According to G0W0@r²SCAN, cubic BAs [F-43m] (on the r2SCAN structure) has a calculated band gap of 2.0 eV. Experimentally, it has a band gap of 1.82 eV (cubic (zinc blende), single crystal, 300 K, UV-visible absorption).
According to PBE0, fluorite uranous oxide (structure optimized with r2SCAN+U) has a calculated band gap of 3.3 eV. Experimentally, it has a band gap of 2.1 eV.
According to PBE0, orthorhombic germanium disulphide (remark: it relaxed far from the starting structure) has a calculated band gap of 4.3 eV. When GeS2 (phase not stated) is measured, the band gap is 3.4 eV.
At the G0W0@r²SCAN, plus r²SCAN's shift by spin-orbit coupling level, Pb₇O₇BBr₃ [C2/c, no. 15] (r2SCAN-optimized structure) shows a calculated band gap of 3.2 eV.
At the BLYP level, omeiite (OsAs₂) [Pnnm, no. 58] shows a calculated band gap of 0.3 eV. In experiments on OsAs2 (Pnnm), the band gap is 0.9 eV (C18).
According to MS2, half-Heusler BiPdEr (remark: 4f levels left out) has a calculated band gap of 0.0 eV.
According to DFT-r2SCAN, TlBiTe2 [R-3m] has a calculated band gap of 0.7 eV.
At the G0W0@r²SCAN, plus r²SCAN's shift by spin-orbit coupling level, La₁₀OSe₁₄ [I4₁/acd, no. 142] (lattice parameters and atomic positions from r2SCAN+rVV10) shows a calculated band gap of 2.7 eV.
According to DFT-HSE06, rhombohedral potassium iodate has a calculated band gap of 4.0 eV. Experiment gives KIO3 (P1) an optical gap of 4.02 eV (single crystal, 298 K, optical absorption edge).
According to r²SCAN0, rocksalt lithium bromide (r2SCAN-optimized structure) has a calculated band gap of 7.4 eV. Measurements on it find a band gap of 7.6 eV (NaCl structure).
At the CAM-B3LYP level, trigonal caesium bismuth bromide (lattice parameters and atomic positions from r2SCAN+rVV10) shows a calculated band gap of 5.6 eV. When it is measured, the optical gap is 2.62 eV (powder, absorption edge).
According to r²SCAN+U, with Ce³⁺ and U = 5 eV, cerium(III) nitride (CeN) [Fm-3m, no. 225] (r2SCAN-optimized structure) has a calculated band gap of 0.0 eV. When it is measured, the band gap is 0 eV (a metal, no gap).
At the HSE06+D3 level, AgTe [Pnma] shows a calculated band gap of 0.9 eV. As measured, AgTe (Pnma) has a band gap of 0.73 eV (orthorhombic).
At the G0W0@r²SCAN level, SCOC (Sr₂CuO₂Cl₂) [I4/mmm, no. 139] (r2SCAN-optimized structure) (remark: by VASP) shows a calculated band gap of 1.7 eV. Experimentally, Sr2CuO2Cl2 (I4/mmm) has an optical gap of 2.0 eV (roughly, at the peak of the charge-transfer exciton, at an unstated temperature, from the optical absorption spectrum).
According to PBE0, Sm2O3 [C2/m] (remark: 4f levels left out) has a calculated band gap of 6.0 eV. As measured, Sm2O3 (B-form, C2/m) has an optical gap of 5.04 eV (film, 298 K, UV absorption edge).
According to G0W0@HSE06, Tb4GaSbS9 [Aea2] (on the r2SCAN structure) (remark: 4f levels left out) has a calculated band gap of 3.7 eV. Experimentally, Tb4GaSbS9 (Aea2) has a band gap of 2.44 eV (orthorhombic).